LDA predicts that TaPtS2Se2 (#12) has a computed band gap Eg of 0.00 eV.
rVV10 predicts that InPt7 (#225) (same cell size and shape as Hg7In) has a computed band gap Eg of 0.00 eV.
DD-r2SCANH gives Al5As3Se3 (#25) (at 0.5 GPa) a computed band gap Eg of 2.34 eV.
PBEsol predicts that Sn13C (#119) (at 2 GPa) has a computed band gap Eg of 0.00 eV.
LDA predicts that Hf2V3Co (R-3m) (at 10 GPa) has a computed band gap Eg of 0.00 eV.
HSE06+D3(BJ) predicts that SbPTe3 (C2/m) (remark: doubtful) has a computed band gap Eg of 0.22 eV.
PBEsol+DMFT predicts that Tl2PdBr4Cl2 (#139) has a computed band gap Eg of 0.50 eV.
HLE17 gives GaNi6Ti (#123) (under +1.8% shear between [100] and [001]) a computed band gap Eg of 0.00 eV.
HSE06 gives GeWSSe3 (#6) a computed band gap Eg of 0.00 eV.
PBE0 gives MoW2Se4Te2 (#156) a computed band gap Eg of 1.89 eV.
r²SCAN gives NiRh2Lu (#123) a computed band gap Eg of 0.00 eV.
HSE06 gives Cs2N3Cl (#127) a computed band gap Eg of 5.25 eV.
mBJ gives TaLaN2O (#69) (Fmmm input geometry) a computed band gap Eg of 1.40 eV. When TaLaN2O (alloy, C2/m) is measured, the band gap is 1.9 eV (optical measurement).
HSE06 gives AgGdSe2 (#109) (at 3 GPa) a computed band gap Eg of 1.03 eV.
rVV10 gives Mn2B (Fddd) (+3.6% shear strain between [001] and [100]) a computed band gap Eg of 0.00 eV. Measurements on unstrained Mn2B (phase not stated) find a band gap of 0 eV (a metal, no gap).
r²SCAN predicts that PbZnSeTe (#156) has a computed band gap Eg of 0.68 eV.